Calculations on Li2AgAsI6 in R-3, #148 with PBEsol yield a volume per atom of 30.3 Å³ per atom. With OFR2, we obtain for Fe2Si in P-3m1 (+0.8% uniaxial strain along [0001]) a calculated bandgap of 0.00 eV. Calculations on Hf5ZrO3 in R3, #146 with MS-B86bl yield a volume per atom of 15.4 Å³ per atom. With PET-OMat-S (machine-learned potential), we obtain for K4Ca4AsP3 in P-1, #2 a Hill shear modulus of 10.65 GPa, an E_Hill of 27.67 GPa, a maximum zone-centre phonon frequency ω_max of the modelled cell of 261.6 cm-1, an energy relative to the I4mm ordering of -0.097 meV atom⁻¹, a Poisson's ratio (Voigt–Reuss–Hill average) of 0.299 and a longitudinal sound speed in the polycrystalline material of 4.232 km/s. Calculations on In3Ga2AlP6 in Pm, #6 with r2SCAN yield a volume per atom of 22.9 Å³ per atom. With PET-OMat-S (machine-learned potential), we obtain for Ti7MnB8 in Cm a volume per atom of 10.3 Å³ per atom. Calculations on C3H3IO2 in Cmce, #64 (at 1.5 GPa) with rVV10 yield an electron band mass of 1.88 m_0. Experimentally, Cr2N (P-31m) has a volume of 9.97 Å³/atom (diffraction). With PET-OMat-S (machine-learned potential), we obtain for β-dichromium nitride in P-31m, #162 a volume per atom of 9.6 Å³ per atom. Calculations on Co5CuAl4 in P4/mmm, #123 with r²SCAN-L yield a volume per atom of 11.3 Å³ per atom. Calculations on LiVSe2 in R3m, #160 ((0001) plane strained biaxially by -0.75%) with M11-L yield an electron band mass of 0.95 m_0. With mBJ, we obtain for MgHg3Se2Te2 in Cmm2 (on the lattice of MgCd3Se2Te2) a strong optical absorption onset E_onset at 10 μm⁻¹ of 2.077 eV, a R(589 nm) of 30.27 %, a real refractive index (589 nm) of 3.360, a real refractive index (193 nm) of 2.259 and an extinction coefficient at 193 nm of 1.848. Calculations on WTi2VO8 in P2/m, #10 with r2SCAN yield a magnetization M of 0.17 μB/atom.